r²SCAN+rVV10 predicts that CrOsRu<sub>4</sub>V<sub>6</sub> [Immm] has an energy of formation of -0.30 eV per atom.

optB86b-vdW predicts that Al<sub>2</sub>Ga<sub>3</sub>In<sub>2</sub>N<sub>7</sub> [Cm] has a calculated widest gap near the Fermi level of 1.192 eV and a calculated gap between filled and empty levels of 1.192 eV.

DFT-r2SCAN predicts that As<sub>2</sub>BiLa<sub>4</sub>Se [P2/m] has a lattice constant a of 7.684 Å, a lattice constant b of 4.445 Å and a lattice constant c of 7.748 Å.

HISS predicts that the (100) surface plane of AgEuFSe [P4/nmm] (d<sub>slab</sub> = 10.2 Å) (remark: doubtful: it includes the strain energy of another functional's geometry) has a surface energy of 0.75 J/m².

DFT-PBEsol predicts that CoCu5Al [R3m] has a density of states within about 0.2 eV of the Fermi level of 0.524 states/eV per atom, a spin polarisation near the Fermi level of -37.35 % and a largest spin moment on one atom of 1.579 μB.

vdW-DF-C09 predicts that the (110) surface plane of GeNiRh<sub>2</sub> [Fm-3m] (d<sub>slab</sub> = 6.2 Å) has a density of states within about 0.2 eV of the Fermi level of 1.222 states/eV per atom, a spin polarisation near the Fermi level of -34.55 % and a largest spin moment on one atom of 0.703 μB.

DFT-r2SCAN predicts that LiO<sub>6</sub>Ti<sub>3</sub> [R3] has a lattice constant a of 5.046 Å and a lattice constant c of 13.67 Å.

DFT-HSE06 gives a neutral indium-on-gallium antisite defect (In<sub>Ga</sub>) (site 2 of 3) in AlGa<sub>3</sub>In<sub>4</sub>Sb<sub>8</sub> [Pm] (32 atoms/cell) a calculated widest gap near the Fermi level of 0.463 eV and a calculated gap between filled and empty levels of 0.463 eV.

DFT-PBEsol predicts that the (001) surface of La3FeC3 [Cmcm] (8.2 Å film) has a net moment of 0.11 μB per atom.

DFT (LDA) predicts that lutetium replacing calcium (Lu<sub>Ca</sub>) in AlCa<sub>3</sub>Na<sub>3</sub>Sb<sub>4</sub> [P6<sub>3</sub>mc] (substitution level 1/12) (remark: doubtful) has a net spin moment of the cell of 0.077 μB and a largest spin moment on one atom of 0.011 μB.

rMS-RPBEl predicts that the (001) surface plane of HfO<sub>8</sub>SiSn<sub>2</sub> [Immm] (d<sub>slab</sub> = 10.0 Å) has an electron affinity of 4.80 eV.

DFT-HSE06 predicts that the (110) surface plane of GeNiTi half-Heusler (d<sub>slab</sub> = 9.9 Å) has an ionization potential of 4.34 eV.

r²SCAN+D3(BJ) gives Br<sub>6</sub>Ga<sub>2</sub>Pb [R3] a calculated widest gap near the Fermi level of 2.940 eV and a calculated gap between filled and empty levels of 2.940 eV.

DFT-r2SCAN gives Cd substituting for In (site 1 of 2) in CsInBr3 [R-3] (1 in 6) a substitution energy of 0.14 eV.

When undoped Sr2ZnTeO6 (C2/m) is measured, the band gap is 4.14 eV (powder, 298 K, diffuse reflectance). DFT-HSE06 gives N substituting for O (5-fold site) in Sr2ZnTeO6 [C2/m] (1 in 24) a calculated widest gap near the Fermi level of 2.256 eV, a calculated gap between filled and empty levels of 2.256 eV, a net spin moment of the cell of 1 μB and a largest spin moment on one atom of 0.698 μB.

DFT (LDA) gives the (11-20) surface plane of CrKO<sub>6</sub>Os [P312] (d<sub>slab</sub> = 5.1 Å) (remark: not the ground state) a largest spin moment on one atom of 0.954 μB.